Simulation summary

| Formula | Space group | Method | Cell volume per atom [Å3/atom] | experimental value |
|---|---|---|---|---|
| WN₂ (tungsten dinitride) | P6₃/mmc | GGA-PBEsol | 9.4 | WN2 (R-3m): volume = 13.18 Å³/atom (diffraction) |
| CaCl₂ (calcium chloride) | Fm-3m | WC | 24.3 | CaCl2 (Pnnm): volume = 28.09 Å³/atom (diffraction) |
| Au4Al5Ga3 | P-43m | r²SCAN | 18.2 | - |
| SnSi3Ge4 | Amm2 | MACE-MPA-0 (machine-learned potential) | 19.0 | - |
| SiTiN₂ | R-3m | SevenNet-l3i5 (machine-learned potential) | 8.2 | - |
| In₂Cs₂Br₃F₃ | R3m | LDA | 26.0 | - |
| SnGeBi₄Se₈ | Cm | MACE-MPA-0+D3(BJ) (machine-learned potential) | 27.3 | - |
| AlIn₃P₂As₂ | Pm | GGA-PBE | 26.4 | - |
| rhombohedral LN | R3c | r²SCAN | 10.6 | volume = 10.63 Å³/atom (293 K, diffraction) |
| RhHfGe | P-62m | r²SCAN | 16.3 | - |
| Zn₃CdSe₃Te | Pmm2 | PBE+D3(BJ) | 25.7 | - |
| NiAs-type NiBi | P6₃/mmc | SevenNet-l3i5 (machine-learned potential) | 19.8 | - |